Calculated properties

formula & symmetry & system & theory & remark & result & observed \\
\hline
Mg$_4$SeTe$_3$ & R3m & - & TPSS & doubtful: it includes the strain energy of another functional's geometry & formation energy -1.01 eV/atom & - \\
Ga$_3$AlO$_6$ & R32 & R32 ordered phase, 50% dissimilar pairs & GFN1-xTB (tight binding) & - & volume 10.3 Å³/atom & - \\
MnFe$_2$Si & R$\bar{3}$m & - & DFT-PBE & doubtful & lattice constant a 3.950 Å; lattice constant c 9.697 Å; density 7.404 g/cm³; mean distance to the nearest neighbour 2.402 Å; shortest distance from Fe to its first shell of neighbours 2.399 Å; longest distance from Fe to its first shell of neighbours 2.824 Å & - \\
HfZrCl8 & P2 & -0.75% biaxial strain in the (001) plane & HSE06@PBE & - & calculated smallest direct gap 5.212 eV & - \\
Heusler LuCu2In & Fm-3m & - & PET-MAD-S 1.6 (machine-learned potential) & - & volume 17.1 Å³/atom & volume 17.24 Å³/atom (diffraction) \\
Pb2ZrSnSe6 & Cm & - & r2SCANh & - & calculated band gap 1.37 eV & - \\
niobium dioxide & - & free-standing 2D crystal, uniaxial strain ε$_{xx}$ = -0.8%, x ∥ shortest lattice vector & DFT-PBE & doubtful: the cells may differ in a second way, such as a distortion that only some of them made, so their differences needn't come from the stated change & density of states within about 0.2 eV of the Fermi level 0.527 states/eV per atom; energy relative to the unstrained cell -4.418 meV/atom; uniaxial stress, positive in tension -0.065 N/m & - \\
GeSnO4 & Cmmm & +1.5% uniaxial strain along [010] & DFT (LDA) & - & energy relative to the unstrained cell 2.920 meV/atom; uniaxial stress, positive in tension 5.936 GPa & - \\
gallium nitride & P6$_3$/mmc & - & RPBE & doubtful & mean electronic relative permittivity 9.705 & GaN (wurtzite, P63mc): electronic permittivity 5.4 \\
CoNiAl$_4$ & R$\bar{3}$m & - & DFT-PBE & - & density 4.107 g/cm³; mean distance to the nearest neighbour 2.443 Å; lattice constant a 4.005 Å; lattice constant c 19.69 Å; mean distance from the Ni site to its 8 nearest neighbours 2.469 Å & - \\
AgLi$_5$AlSn & R3m & uniaxially strained by -1.6% along [0001] & revPBE+D3(BJ) & - & density of states within about 0.2 eV of the Fermi level 0.311 states/eV per atom & - \\
NbZrTi2Si8 & Amm2 & - & DFT-PBEsol & - & density of states within about 0.4 eV of the Fermi level 0.340 states/eV per atom & - \\
RuCuAl4 & I422 & +0.5% uniaxial strain along [110] & DFT-PBE & - & volume 15.5 Å³/atom & - \\
CdSnSiGeO$_7$ & P1 & (001)-plane biaxial strain: +2%, cell clamped out of plane & DFT-PBE & - & calculated smallest direct gap 1.871 eV & - \\
TaSbS$_5$ & Cmcm & - & SevenNet-l3i5 (machine-learned potential) & - & formation energy -0.12 eV/atom & - \\
Hf3VC4 & Pm-3m & - & DFT-PBEsol & - & formation energy -0.74 eV/atom & - \\
CoCl2 & - & sheet, +1.5% uniaxial strain along a shortest lattice vector, other dimensions held & PW91 & - & electron affinity 6.08 eV & - \\
As2Te2Se & R3m & on the lattice of As2Te2S & PBE+D3(BJ) & - & lowest optical phonon at the zone centre (negative if imaginary) 48.96 cm⁻¹ & - \\
Li6NSb & P-6m2 & - & SCAN & doubtful: it includes the strain energy of another functional's geometry & formation energy -0.37 eV/atom & - \\
Fe$_8$CuNi$_3$ & P$\bar{3}$m1 & - & AM05 & - & net magnetic moment 1.82 μB/atom & - \\
HfZr$_3$O$_8$ & P$\bar{4}$2m & - & MACE-MPA-0 (machine-learned potential) & - & volume 11.7 Å³/atom & - \\
CrFePd6 & I4mm & +0.75% uniaxial strain along [110] & SevenNet-0 (machine-learned potential) & - & volume 14.8 Å³/atom & - \\
zinc silicon nitride & P$\bar{6}$m2 & - & PBE+rVV10L & - & density of states within about 0.2 eV of the Fermi level 0.274 states/eV per atom; mean Fermi velocity 5.016 10⁵ m/s & - \\
PbCdS$_2$ & P4/mmm & - & rVV10 & - & volume 24.5 Å³/atom & - \\